AsCaIMg (space group Pmm2, #25) by PET-OMat-S (machine-learned potential) => mean atomic volume 37 Å^3/atom
holmium nitride (space group Fm-3m, #225) by PBEsol (remark: doubtful) => N(E) within ~0.2 eV of EF 0.628 states/eV per atom, spin polarisation of the electronic states near the Fermi level -92.44 %
iron monoantimonide (space group Cmcm, #63), (001)-plane biaxial strain: -2.4% by PBEsol => mean atomic volume 16 Å^3/atom
K2OsH5Br (space group I4mm) by SevenNet-l3i5 (machine-learned potential) (remark: not the ground state; doubtful: it relaxed to a cell whose proportions differ from the given one's by over 8%) => ΔHf -0.3 eV atom⁻¹
NaC12 (sodium carbide) (space group P6/mmm, #191) by vdW-DF-cx => N(E) within ~0.4 eV of EF 0.130 states/eV per atom
scandium aluminate (space group R3c, #161), +2.4% [11-20] uniaxial strain by rigid-ion Morse (force field) => strain-induced change in total energy 5.495 meV atom⁻¹, uniaxial tensile stress (negative in compression) 7.350 GPa
tungsten mononitride (space group P63/mmc, #194), (0001)-plane biaxial strain: -4.5% by PBE => mean atomic volume 10 Å^3/atom [measured: unstrained WN (P-6m2): volume 10.23 Å³/atom (diffraction)]
Na-Ga compound Na9Ga4 (space group Cmcm, #63), (001)-plane biaxial strain: +1% by r2SCAN => strain-induced change in total energy 0.737 meV atom⁻¹, average in-plane stress (σxx + σyy)/2 (tensile > 0) 0.465 GPa
Ga4TeSeS2, sheet, +4% biaxial strain in its plane by PBEsol+D3(BJ) (remark: doubtful) => CBM depth below vacuum 4.6 eV
ScAlN2 (space group R-3m) by PBE => calculated lowest direct bandgap 2.580 eV
AgCl2F2In (space group P4mm, #99) by PBE+D3(BJ) => lattice constant a 3.702 Å, unit cell dimension c 7.954 Å, mass per unit volume 5.051 g/cm^3, mean distance to the closest neighbouring atom 2.430 Å, shortest center-to-vertex distance in the F coordination polyhedron 2.112 Å, maximum distance from F to its first-shell neighbors 2.112 Å
MgInAlO4 (magnesium indium aluminum oxide) (space group R3m, #160) by PBEsol => mass per unit volume 4.872 g/cm^3, mean distance to the closest neighbouring atom 1.944 Å, lattice constant a 3.285 Å, unit cell dimension c 25.17 Å, mean distance d_avg of the 4 nearest atoms from the Mg site 1.968 Å
LaBiTi2O6 (lanthanum bismuth titanium oxide) (space group R32, #155), at 7.5 GPa by revPBE => N(E) within ~0.2 eV of EF 0.378 states/eV per atom
B2 LaMg, (001)-plane biaxial strain: -3% by PBE => mean atomic volume 30 Å^3/atom [measured: unstrained LaMg (Pm-3m): volume 31.05 Å³/atom (diffraction)]
ordered GaP0.5As0.5 (space group Pm, #6), ordered, space group Pm, 44% unlike pairs by LDA => ΔHf -0.4 eV atom⁻¹
TiSn3S8 (titanium tin sulfide), sheet, lattice fixed to that of ZrSn3S8 by PBEsol => ionisation energy 6.5 eV